Mg$_2$Zn, (001) thin film, ~10 Å slab cut parallel to {0001} of the hexagonal parent structure, with Cd occupying the outermost Mg sites
functional: DFT (LDA)
vacuum work function: 4.4 eV

Ag, (0001) thin film, approximately 7 Å thick, with Au on the outermost Ag sites
functional: r2SCAN+rVV10
remark: doubtful
vacuum work function: 5.1 eV

W2MoSiGe5 (C2), (001) surface, 13.5 Å film
functional: DFT-PBEsol
vacuum work function: 4.4 eV

ScIrSi$_3$ (I4mm, #107), (100) facet, 4.1 Å slab
functional: DFT-PBEsol
vacuum work function: 4.7 eV

Ti3AgS3 (P63/mmc), (0001) surface, 6.7 Å film
functional: DFT-PBEsol
vacuum work function: 3.7 eV

beta-LiPb, (110) facet, 17.6 Å slab
functional: DFT (r2SCAN)
vacuum work function: 3.7 eV

Al2Cd, (100) film, about 9 Å thick ({110} on the underlying cubic axes), with In for the outermost Cd
functional: DFT-PBE
vacuum work function: 3.8 eV

ordered YSc$_{1.5}$Al$_{0.5}$N$_3$ (C2/m, #12), (010) facet, 4.9 Å slab
functional: DFT-PBE
vacuum work function: 2.9 eV

4H-Au (P63/mmc), (0001) surface, 16.7 Å film
functional: DFT-PBEsol
vacuum work function: 5.4 eV
measured: Au (phase not stated): work function = 5.1 eV (typical value, very clean surface)

TiS$_2$, two-dimensional crystal
functional: DFT (LDA)
vacuum work function: 5.9 eV

BiCu (P63/mmc), (11-20) surface, 6.6 Å film
functional: DFT (r2SCAN)
vacuum work function: 4.4 eV

ScTeCl, $\mathrm{Si_{Sc}}$ defect in a sheet, +1% in-plane biaxial strain, 25% Si doping
functional: DFT-PBEsol
remark: doubtful
vacuum work function: 4.8 eV

Pd, (001) thin film, approximately 10 Å thick, with Cu on the outermost Pd sites
functional: DFT-PBEsol
vacuum work function: 4.6 eV

CoNiSi4 (R-3m), (11-20) surface, 7.5 Å film
functional: DFT (LDA)
vacuum work function: 5.2 eV

PtSn$_4$ (Ccce, #68), (001) facet, 12.8 Å slab
functional: DFT-PBE
vacuum work function: 4.2 eV
measured: PtSn4 (orthorhombic PtSn4, Ccce): work function = 4.7 eV (film, (010) face, photoemission secondary electron cut-off)

Co$_2$ZrSi$_2$ (I4/mmm, #139), (100) facet, 9.3 Å slab
functional: DFT-PBEsol
vacuum work function: 4.6 eV